DFT results

Experiment gives RuSe2 (Pa-3) a volume of 17.41 Å³/atom (diffraction). According to PBEsol, RuSe2 (Pnnm) has a volume of 18 Å³/atom.
At the PBEsol level, tetragonal Ta2Mo3IrAl2 (P4mm) shows a volume of 16 Å³/atom.
According to r2SCAN+D3(BJ)-ATM, tetragonal SrMgAg5 (I-4m2) has a volume of 20 Å³/atom.
According to mBEEF, tetragonal RbMgBi (P4/nmm) ((110) plane strained biaxially by -1.5%) has a volume of 36 Å³/atom.
Experiment gives Nb3Ir (Pm-3n) a volume of 16.89 Å³/atom (diffraction). According to r2SCAN+SOC, A15 Nb3Ir has a volume of 17 Å³/atom.
According to HSE06, LiCu2VSe4 (P-42m) has a volume of 25 Å³/atom.
According to WC, monoclinic RbHS (P21/m) has a volume of 25 Å³/atom.
Experimentally, unstrained MoSi2 (I4/mmm) has a volume of 13.42 Å³/atom (diffraction). According to PET-OMat-S+D3(BJ) (machine-learned potential), C40 MoSi2 ((10-10) plane strained biaxially by -1.2%) has a volume of 13 Å³/atom.
At the WC level, tetragonal Ag2Cu (P4/nmm) shows a volume of 15 Å³/atom.
According to HSE06, monoclinic Zr2Co2Ag (C2/m) (remark: doubtful: it relaxed to a cell whose proportions differ from the given one's by over 8%) has a volume of 18 Å³/atom.
At the HSE06 level, AuInAg (R-3m) shows a volume of 22 Å³/atom.
At the LDA level, monoclinic InAl3P4 (Pm) shows a volume of 21 Å³/atom.
According to LDA, tetragonal Au3AgCu2 (P4/mmm) has a volume of 15 Å³/atom.
In experiments on PbTe (Fm-3m), the volume is 29.18 Å³/atom (diffraction). According to r2SCAN, hexagonal PbTe (P63/mmc) has a volume of 35 Å³/atom.
At the rVV10+SOC level, trigonal BaGe2Te3 (P-3m1) shows a volume of 33 Å³/atom.
According to r2SCAN, tetragonal Ta5Fe (P4/mmm) ((100) plane strained biaxially by +2.4%) has a volume of 17 Å³/atom.